Formula, Symmetry, System, Functional, Remark, Result, lab value
S2TaTe2Zr, -, nanosheet, PBE, -, electronic density of states near the Fermi level (within about 0.2 eV) 0.566 states/eV per atom, -
LaF3, P-3m1, at 12 GPa, PBEsol, -, low-frequency dielectric constant 12.4, "LaF3 (hexagonal, P-3c1) at ambient pressure: static permittivity 13"
CdO4SnZn, Imma, -, HSE06@PBE, -, calculated minimum direct energy gap 2.062 eV, -
B2 MnRh, -, -2% (001) biaxial strain, revPBE, -, net spin moment 2.04 μ_B/atom, -
ordered Sn1.5Si0.5C, P3m1, external pressure of 0.5 GPa, r2SCAN, -, cell volume per atom 18.9 Å3/atom, -
ordered HfS0.5Se0.75Te0.75, P3m1, -, PBE+D3(BJ), -, E_form -1.22 eV atom⁻¹, -
AgCu5Sn2, Pm, -2% (010) biaxial strain, PBE, doubtful, electronic density of states near the Fermi level (within about 0.2 eV) 0.264 states/eV per atom, -
ordered MoS1.5Te0.5, -, nanosheet, RPBE, doubtful, EA 3.56 eV, -
AuC2Sc, P4/nmm, -, PBE, -, density 8.229 g cm⁻³; average nearest-neighbor distance ⟨d_NN⟩ 1.816 Å; unit-cell edge length a 3.685 Å; c lattice constant 7.903 Å; mean bond length between the Au site and its 8 nearest neighbours 2.534 Å, -
C2NbSi, R3m, -, MACE-MPA-0 (machine-learned potential), -, compression modulus 157 GPa, -
Na2PdC2, P-3m1, at 5 GPa, PBEsol, -, electron effective mass m* 0.19 m₀, -
BiZn2, P6/mmm, -, PBE, -, density 8.543 g cm⁻³; average nearest-neighbor distance ⟨d_NN⟩ 2.764 Å; unit-cell edge length a 4.398 Å; c lattice constant 3.943 Å; mean bond length between the Zn site and its 11 nearest neighbours 3.163 Å, -
NNb, P63mc, -, PET-OMAD-S (machine-learned potential), -, cell volume per atom 12.8 Å3/atom, NNb (Fm-3m): volume 10.50 Å³/atom (diffraction)
ordered In0.2Ga0.8P0.4As0.6, R3m, at the lattice parameters of InGa4P2Sb3, PBEsol, -, average nearest-neighbor distance ⟨d_NN⟩ 2.526 Å; mean bond length between the As site and its 4 nearest neighbours 2.589 Å, -
GaS, -, "sheet, +1.2% biaxial strain in its plane", r2SCAN, -, EA 3.74 eV, -
β-N4Si3, -, external pressure of 2.5 GPa, r2SCAN, -, cell volume per atom 10.3 Å3/atom, "N4Si3 (P63/m) at ambient pressure: volume 10.40 Å³/atom (295 K, diffraction)"